compound  space group  case  functional  remark  result  measured
Co2 Mg3 Mn1  P4/mmm  -  HISS  doubtful: it relaxed to a cell whose proportions differ from the given one's by over 8%  net magnetic moment μ 1.52 μ_B/atom  -
X2-Sc2SiO5  C2/c  +1.5% biaxial strain in the (001) plane  GW (G0W0@r²SCAN)  -  theoretical band gap 7.04 eV  -
V2Sn  I4/mmm  +1.5% biaxial strain in the (001) plane  PBEsol+DMFT  -  largest long-lived d-shell local moment in the paramagnetic state 0.246 μ_B; max. d-shell μ_inst 1.945 μ_B; quasiparticle mass enhancement 1.369  -
Al2 Mg1 Se4  Ama2  -  r²SCAN  -  cell volume per atom 25.5 Å^3/atom  -
WMn2AlB4  Pmmm  on the lattice of CrMn2AlB4  OFR2  -  DOS within ~0.2 eV of EF 0.439 states/eV per atom; spin polarisation near the Fermi level 44.23 %; maximum site-projected spin moment 0.986 μ_B  -
Au2 Cu1 La2  C2/m  -  HSE06  -  E_f -0.66 eV/atom  -
Ca8 Pd1  Fm-3m  -  PET-OMat-S (machine-learned potential)  -  K0 19 GPa  -
In1 Ni4 U1  F-43m  uniaxial strain ∥ [110]: +1.5%, transverse dimensions constant  PBEsol  -  mean NN distance 2.579 Å; distance from uranium to the closest atom in its first coordination shell 2.859 Å; distance from U to its farthest first-shell neighbor 3.016 Å  -
C1 S14  R-3m  at a pressure of 1 GPa  HSE06+D3  -  cell volume per atom 24.9 Å^3/atom  C1 S14 (R-3m) at ambient pressure: volume 25.30 Å³/atom (diffraction)
Pb5SSe4  Immm  -  r²SCAN  -  cell volume per atom 28.9 Å^3/atom  -
Ga5 Pt1 Ru4  P4/mmm  -  r²SCAN  -  cell volume per atom 13.7 Å^3/atom  -
B2 O6 Pt1 Sr1  R-3  (0001) plane strained biaxially by -3.6%, remaining dimensions unchanged  mBJ  -  harmonic average of the effective mass of holes over crystal directions 2.622 m0  -
ZnGeN2  R-3m  -  r²SCAN  doubtful: two programs disagree under PBEsol  DOS within ~0.2 eV of EF 0.123 states/eV per atom  -
Cl2 I2 K2 Mg1  I4/mmm  at a pressure of 1.5 GPa  MACE-MPA-0 (machine-learned potential)  -  C44 7.73 GPa; Poisson's ratio (Voigt–Reuss–Hill average) 0.309; speed of sound (longitudinal, polycrystalline) 3.550 km s⁻¹; polycrystalline transverse sound velocity 1.867 km s⁻¹; Debye characteristic temperature from elastic data 197.7 K  -
Nb1 Pt3 Se6 Te2  P3m1  -  rev-vdW-DF2  -  cell volume per atom 22.5 Å^3/atom  -
Au7 Cu2 In2  Immm  -  MACE-MPA-0 (machine-learned potential)  without LO-TO splitting  highest phonon wavenumber at q = 0 (without LO–TO splitting) 147 cm⁻¹  -
Hf1 Pt1 Se4  P1  -  rev-vdW-DF2  -  cell volume per atom 23.4 Å^3/atom  -
HfZrFe7  Cm  -  SCAN+rVV10  -  net magnetic moment μ 1.68 μ_B/atom  -
Br2 Hf1 S2  C2/m  -  PBE0  -  theoretical minimum direct energy gap 3.339 eV  -
RbKNaSb  P63mc  -  HSEsol  -  theoretical minimum direct energy gap 0.830 eV; optical transition energy (median) 3.297 eV  -
C30H36Br2N2S4  P-1  -  LAK  -  harmonic average of the effective mass of holes over crystal directions 4.560 m0  -
Mo1 Nb1 Ta1 W1  P-43m  -  PBEsol  -  E_f -0.12 eV/atom  -
CoNi5  P-62m  -  PBEsol  -  E_f 0.01 eV/atom  -
Ag1 Cd1 Cu1 Pb1 Se2 Te2  P1  -  r²SCAN  -  crystallographic density Dx 6.283 g/cc; mean NN distance 2.550 Å; a-axis length 6.266 Å; cell length b 6.266 Å; c 7.492 Å; mean distance d_avg of the 4 nearest atoms from the Pb site 2.827 Å  -
Pt1 Se4 Sn1  C2/m  -  RPA@r²SCAN  -  E_f -0.44 eV/atom  -
Co4 Ir2 Ni1 Rh1  P4/mmm  -  PBEsol  without LO-TO splitting  highest phonon wavenumber at q = 0 (without LO–TO splitting) 267 cm⁻¹  -
Mn6 Sn1 Zn1  Pm  -  HSE06  doubtful: it includes the strain energy of another functional's geometry  E_f 0.50 eV/atom  -
Cr1 Ra1 S2  P4/nmm  -  PBEsol  -  local orbital moment on the most magnetic species -0.022 μ_B; Poisson's ratio (Voigt–Reuss–Hill average) 0.277; speed of sound (longitudinal, polycrystalline) 4.041 km s⁻¹; polycrystalline transverse sound velocity 2.245 km s⁻¹; Debye characteristic temperature from elastic data 257.9 K  -
LiSbO3  R-3c  -  r²SCAN+SOC  -  electron effective mass m* 0.50 m0  -
Cd2SnCuSe4  Imm2  -  PBEsol+DMFT  -  largest long-lived d-shell local moment in the paramagnetic state 0.009 μ_B; max. d-shell μ_inst 0.308 μ_B; quasiparticle mass enhancement 1.000  -
Ce1 Pt1  Cmcm  +1.2% uniaxial strain parallel to [100]  PET-OMat-S (machine-learned potential)  -  cell volume per atom 23.7 Å^3/atom  unstrained Ce1 Pt1 (Cmcm): volume 23.78 Å³/atom (diffraction)
As1 Ba4 Cl5  Immm  -  MACE-MPA-0 (machine-learned potential)  -  GH 12.82 GPa; E_Hill 33.00 GPa; Poisson's ratio (Voigt–Reuss–Hill average) 0.287; speed of sound (longitudinal, polycrystalline) 3.468 km s⁻¹; polycrystalline transverse sound velocity 1.895 km s⁻¹; Debye characteristic temperature from elastic data 188.3 K  -